Calculations on the (101) As4Ge3Ni16Ta6 surface in I4/mmm (NSP calculation) with r²SCAN yield a surface energy of 1.65 J m-2.
With r2SCAN+rVV10, we obtain for Hg2IK in Cmcm an E_form of -0.76 eV/atom.
Calculations on NiPd3Si4 in P2_1/m with r²SCAN yield a crystallographic density Dx of 7.22 g/cm^3, a formation energy ΔEcp relative to the most competing phases of 37 meV/atom, a crystal binding energy relative to isolated atoms of 4.93 eV/atom and a DOS(EF) of 0.26 per eV per atom.
Calculations on Ba3Nb6Si4O26 in P-62m with r²SCAN yield a calculated band gap Eg of 2.92 eV.
Calculations on Cr2Li3O6V in C2/m with r2SCAN+U yield a compression modulus of 136 GPa.
Calculations on CoS in F-43m with r2SCAN+rVV10 yield a calculated band gap Eg of 0.68 eV.
With r²SCAN, we obtain for SrCa2Ni3Ir3 in C2 a compression modulus of 133 GPa.
With r²SCAN, we obtain for MnFe2B3 in Pmma a magnetic moment per atom of 0.00 μB/atom.
Calculations on BiKMg2Te in Pnma with HSE06+D3 yield a calculated Eg^SOC of 1.23 eV and a formation energy ΔEcp relative to the most competing phases of 29 meV/atom.
With r2SCAN+rVV10, we obtain for InK2NaSb2 in Ibam a volume of 33.7 Å3/atom.
With HSE, we obtain for F4SnSr in P4/nmm a calculated smallest valence-to-conduction band separation at the same k-point of 4.54 eV.
Calculations on Ni25Ta4 in I-43m with RPBE (remark: on (100)) yield a Cdl (RPBE) of 17.1 μF/cm² and a PZC (RPBE) of -0.10 V.
With HSE, we obtain for Al3Br6Sb in P6_3 a calculated smallest valence-to-conduction band separation at the same k-point of 3.31 eV.
With r²SCAN, we obtain for Al2CaO4 in P2_1/m a volume of 10.3 Å3/atom. When Al2CaO4 (P21/c) is measured, the volume is 12.76 Å³/atom (diffraction).
Calculations on Al6CsN5O2 in I-42m with r2SCAN+rVV10 yield a formation energy ΔEcp relative to the most competing phases of 109 meV/atom.
With r2SCAN+rVV10, we obtain for BaGa2Li2N4Sr in P2_1/c a crystallographic density Dx of 5.20 g/cm^3, a formation energy ΔEcp relative to the most competing phases of 39 meV/atom and a crystal binding energy relative to isolated atoms of 4.01 eV/atom.
Calculations on IrPaSi in F-43m with r²SCAN yield a magnetic moment per atom of 0.00 μB/atom.
With r2SCAN+rVV10, we obtain for Mo7Tc2Tl in P4/nmm (NSP calculation) an E_form of 0.08 eV/atom.
Calculations on O4PbSr2 in Pbam with GGA-PBEsol yield a crystallographic density Dx of 6.85 g/cm^3 and a formation energy ΔEcp relative to the most competing phases of -45 meV/atom.
Calculations on the (100) AsSeSi surface in Pnna (against: water) with r2SCAN+rVV10 yield a semi-local DFT ionization potential (IP) of 5.70 eV and an electron affinity Eea calculated with a semilocal XC functional of 3.46 eV.
Calculations on Co2NiPt in P4/mmm with r²SCAN yield a max. atomic moment of 2.08 μ_B, a magnetisation μ0M of 1.21 T, an abs(P(EF)) of 58 % and an energetic preference for ferromagnetism over the lowest-lying alternative ordering of 27 meV per magnetic atom.
Calculations on the (001) O18Ru8Sr3 surface in C2/m with PET-MAD, on structures that it relaxed and DFT didn't (remark: on the O side of (001), next to O) yield a MLIP energy of adjacent coadsorbed H2 fragments (MLIP-relaxed structures) of -0.51 eV.
Calculations on BaCdMoO6Sr in R-3 with r2SCAN+rVV10 yield a calculated band gap Eg of 2.75 eV.
With r²SCAN, we obtain for LaB3N in I4/mmm a volume of 11.9 Å3/atom.